Simulation summary

PBE0 gives beta-RuP₄ a theoretical band gap of 2.62 eV. In experiments on RuP4 (P-1), the band gap is 0.64 eV (h, triclinic, powder, 400 to 550 K, thermal gap, twice the resistivity activation energy, resistivity vs temperature).

vdW-DF-cx predicts that Ni2TaAl (Fm-3m) has an energy of formation of -0.47 eV per atom.

AM05 gives double perovskite Ca₃WO₆ a volume of 12.8 Å³ per atom. In the lab, Ca3WO6 (P21/c) shows a volume of 12.91 Å³/atom (diffraction).

rVV10 gives CeRhAs (Pnma, no. 62) a spin moment of Ce of 0.00 μB.

PBE0 gives Ni2B (I4/mcm) a lattice constant a of 4.893 Å and a lattice constant c of 4.253 Å. Measurements on it find a = 4.99 Å.

optB88-vdW predicts that rock-salt RbH has a volume of 26.1 Å³ per atom. Experimentally, it has a volume of 27.35 Å³/atom (298 K, diffraction).

DFT-PBE predicts that NbSe₃ (P2₁/m, no. 11) has a bulk modulus of 17 GPa.

rev-vdW-DF2 gives SbAs (R3m) a lattice constant a of 4.090 Å and a lattice constant c of 10.906 Å. Measurements on it find a = 4.066, c = 10.889 Å (single crystal, 295 K, single-crystal X-ray diffraction).

revPBE gives Ce₁₅B₈N₂₅ (R-3c, no. 167) an energy of formation of -1.25 eV per atom.

revPBE predicts that LuFe₂O₄ (R-3m, no. 166) has a spin moment of Fe of 3.40 μB.

rev-vdW-DF2 predicts that FeOCl (Pmmn, no. 59) has a lattice constant a of 3.359 Å, a lattice constant b of 3.658 Å and a lattice constant c of 7.860 Å. Measurements on FeOCl (Pmmn) find a = 3.302, b = 3.78, c = 7.917 Å (diffraction, on the paper's own axes).

r²SCAN, at 300 K with vibrations gives face-centered cubic Au a volume of 17.8 Å³ per atom. Measurements on it find a volume of 16.96 Å³/atom (diffraction).